Calculated properties

PBE0 gives jalpaite Ag3CuS2 a ΔE_f of -0.17 eV/atom.
r2SCAN0 predicts that B2 ZrIr has a ΔE_f of -1.01 eV/atom.
vdW-DF2 predicts that LaRu4Sb12 [Im-3] has a ΔE_f of -0.18 eV/atom.
SCAN gives orthorhombic LuSi [Cmcm] a ΔE_f of -0.82 eV/atom.
revPBE+D3 gives cerussite (PbCO3) [Pnma] (remark: D3 may have made this false) a ΔE_f of -1.39 eV/atom. Experimentally, it has a formation enthalpy of -699.1 kJ/mol (orthorhombic, 298 K).
HSE predicts that monoclinic Bi2CdS4 [C2/m] has a ΔE_f of -0.46 eV/atom.
BEEF-vdW, with its ensemble's spread predicts that MgCu2-type HfMo2 has a ΔE_f of -0.15 eV/atom. Measurements on HfMo2 (Fd-3m) find a formation enthalpy of -19.2 kJ/mol, or -0.06633 eV/atom (powder, high-temperature direct synthesis calorimetry).
r2SCAN0 gives TlGaTe2 [I4/mcm] a ΔE_f of -0.53 eV/atom.
rVV10 predicts that rhombohedral CdCl2 [R-3m] has a ΔE_f of -1.28 eV/atom. When CdCl2 (R-3m) is measured, the formation enthalpy is -391.5 kJ/mol (298 K).
HSE gives BaNd2Ti3O10 [P21/m] (remark: it relaxed far from the starting structure) a ΔE_f of -3.38 eV/atom.
HSEsol gives trigonal CoBr2 [P-3m1] a ΔE_f of -0.92 eV/atom. In the lab, it shows a formation enthalpy of -220.9 kJ/mol (C6, 298 K).
MS2 gives α-BeBr2 a ΔE_f of -1.08 eV/atom. In the lab, it shows a formation enthalpy of -88.4 kcal/mol (298 K).